| crystal | space group | system | method | mean atomic volume [Å³ per atom] | measured |
|---|---|---|---|---|---|
| In3BN4 | No. 215 | - | LDA | 12 | - |
| zinc-blende indium phosphide | No. 216 | under 8 GPa | SCAN | 23 | InP (F-43m) at ambient pressure: volume = 25.27 Å³/atom (diffraction) |
| BaAlSiH | No. 8 | - | PET-OMAD-S (machine-learned potential) | 20 | - |
| wurtzite silicon carbide | - | ε_biax = +1% in the (0001) plane | r2SCAN+D4 | 10 | unstrained SiC (P63mc): volume = 10.34 Å³/atom (diffraction) |
| Li2SiN2 | No. 139 | - | PET-MAD-S 1.6 (machine-learned potential) | 14 | - |
| SrGaGeH | No. 156 | - | PET-MAD-S 1.6 (machine-learned potential) | 19 | - |
| Na5Mg intermetallic | No. 189 | - | PET-OMAD-S (machine-learned potential) | 33 | - |
| AgMo3 | P4/mmm | - | PET-OMat-S (machine-learned potential) | 16 | - |